We ran r²SCAN on monoclinic SnPt3O8 (C2/m) and found that its avg. distance from Pt to its 6 NNs is 2.018 Å and its avg. distance from Sn to its 6 NNs is 2.049 Å.
We ran GGA-PBEsol on cubic AgMgRhH6 (F-43m) and found that its ΔE_f is -0.18 eV per atom.
We ran optB88-vdW on monoclinic Pt5Pd (P2/m) and found that its calculated band gap is 0.00 eV.
We ran r²SCAN+D4 on trigonal lithium monosilicide (LiSi) (P3m1) and found that its ΔE_f is -0.08 eV per atom. When LiSi (I41/a) is measured, the formation enthalpy is -36.61 kJ/mol, or -0.1897 eV/atom (powder, 298 K).
We ran r²SCAN on HgAl4Sb4S (R3m) and found that its wavenumber of the lowest-lying optical phonon at the Brillouin zone centre (negative if imaginary) is 21.27 cm^-1.
We ran r²SCAN on rhombohedral Al8PAs5Sb2 (R3m) and found that its unit-cell parameter a is 4.083 Å, its unit-cell edge length c is 80.21 Å, its theoretical density is 3.721 g/cm^3 and its ⟨d_NN⟩ is 2.468 Å.
We ran PET-MAD-S 1.6 (machine-learned potential) on orthorhombic SnGe (Pmma) (remark: metallic, and in good metals electrons carry most of the heat; the lattice part leaves out scattering by electrons, so may be too high) and found that its isotropic average of the lattice thermal conductivity tensor at 300 K is 17.82 W m⁻¹ K⁻¹ and its mean κ_lat of the monoisotopic crystal at T = 300 K is 18.95 W m⁻¹ K⁻¹.
When orthorhombic HfTa2C2 (Immm) is calculated with HSEsol, the θ_D^el is 469.9 K.